First-principles data

| formula | space group | system | method | remark | result | experiment |
|---|---|---|---|---|---|---|
| Ca3Al2O6 | I4/mmm | (101) surface, 3.6 Å film | HSE | - | ionization energy 6.47 eV | - |
| Nb8B3C | C2/m | - | GGA-PBEsol | - | calculated band gap 0.00 eV | - |
| In6AlPSb6 | P1 | substitutional Pb impurity at the In site (site 3 of 3), 1 out of 12 | MS-B86bl | doubtful | net μ_spin per cell 0.486 μ_B; largest atomic spin magnetic moment 0.044 μ_B | - |
| Y2IrSi | Amm2 | (0 1 0)-oriented surface, 8.3 Å thick layer | HSE12 | - | calculated band gap 0.00 eV | - |
| Ba4In4As3P | Pm | - | rMS-RPBEl | - | D(E) averaged from about 0.4 eV below to about 0.4 eV above E_F 0.196 states/eV per atom | - |
| AlGa5N5P | P1 | - | PBEsol+D3 | - | calculated band gap 1.34 eV | - |
| alpha-diplatinum silicide | - | substitutional Pb impurity at the Pt site, 1 out of 16 | GGA-PBEsol | - | substitutional energy 4.03 eV | - |
| IrPt7 | Fm-3m | neutral antisite Ir on the Pt sublattice (next to 2 Ir and 10 Pt), in the platinum-rich limit, using a cell of 32 atoms | GGA-PBEsol | doubtful | energy of formation -0.24 eV | - |
| InAlS2 | Ima2 | substitutional Ge impurity at the Al site, 1 out of 8 | HSEsol | doubtful | calculated widest DOS gap near the Fermi level E_F 0.520 eV | - |
| ThPbI5Br | Cc | - | GGA-PBEsol | - | highest Γ-point phonon frequency of the simulation cell 180.2 cm^-1; ΔH_mix relative to ThPbI6 (P-31c) and ThPbBr6 (P-31c) 2.239 meV/atom; directionally averaged hole effective mass (harmonic mean) 0.500 mₑ | - |
| Hf4GaSnN2 | P-6m2 | neutral O interstitial, 32-atom cell, from the pure elements | MACE-MPA-0 (machine-learned potential) | - | energy of formation -3.97 eV | - |
| RbIO2F2 (rubidium difluoroiodate) | Pca21 | - | r2SCAN+rVV10 | - | mean atomic volume 18.2 A^3/atom | - |
| BaSrIrGa | R3m | - | r²SCAN | - | a 4.359 Å; c 25.58 Å; density ρ 5.763 g/cm³; average nearest-neighbor distance ⟨d_NN⟩ 2.897 Å; minimum nearest-neighbour distance 2.517 Å | - |
| IrRhNi2 | I-4m2 | (1 0 0)-oriented surface, 5.4 Å thick layer | LDA | - | D(E) averaged from about 0.2 eV below to about 0.2 eV above E_F 1.908 states/eV per atom | - |
| Cd7ZnSe5Te3 | P3m1 | neutral Te vacancy (site 3 of 3), 48-atom cell, from the pure elements | MACE-MPA-0+D3(BJ) (machine-learned potential) | - | energy of formation 2.06 eV | - |
| NiSbAs | Pmn21 | (1 1 0)-oriented surface, 8.9 Å thick layer | HSE | - | calculated band gap 0.00 eV | - |
| ZrTiSb2 | P21 | - | r2SCAN+SOC | - | formation enthalpy -0.65 eV atom⁻¹ | - |
| Ti9Al3C2N | P-3m1 | - | r²SCAN | - | density ρ 4.251 g/cm³; average nearest-neighbor distance ⟨d_NN⟩ 2.244 Å; a 5.871 Å; c 7.192 Å; average bond length from N to its 6 closest atoms 2.065 Å; average bond length from C to its 6 closest atoms 2.082 Å | - |
| Mg6Pd2Cu | P-3m1 | (11-20)-oriented surface, 9.1 Å thick layer | HSE12s | - | calculated band gap 0.00 eV | - |
| Sc5Co4Pd | P4/mmm | (1 1 0)-oriented surface, 4.3 Å thick layer | HSE | - | electron work function 3.14 eV | - |
| Ga8P3As5 | Cm | neutral P vacancy defect (site 1 of 3), simulation box of 32 atoms | GGA-PBEsol | doubtful | net μ_spin per cell 0.325 μ_B; largest atomic spin magnetic moment 0.039 μ_B | - |
| Ni2Mo3O8 | P63mc | substitutional Bi impurity at the Ni site (6-fold site), 1 out of 4 | HSE | doubtful: the cells may differ in a second way, such as a distortion that only some of them made, so their differences needn't come from the stated change | calculated widest DOS gap near the Fermi level E_F 0.750 eV; calculated electronic gap between occupied and empty levels 0.141 eV; largest atomic spin magnetic moment 1.726 μ_B | undoped Ni2Mo3O8 (polar hexagonal A2Mo3O8 (kamiokite type), P63mc): band gap 1.7 eV (single crystal, optical transmittance) |
| monoclinic lanthanum oxyorthosilicate | - | substitutional Nb impurity at the Si site, 1 out of 4 | PBEsol+DMFT | - | largest screened d-shell local moment in the paramagnetic phase 0.750 μ_B; largest unscreened (instantaneous) d-shell local moment 1.504 μ_B | - |
| Rh4NiZnIn2 | P4/mmm | - | GGA-PBEsol | - | D(E) averaged from about 0.4 eV below to about 0.4 eV above E_F 0.731 states/eV per atom; DOS spin polarization near E_F -35.58 %; largest atomic spin magnetic moment 0.892 μ_B | - |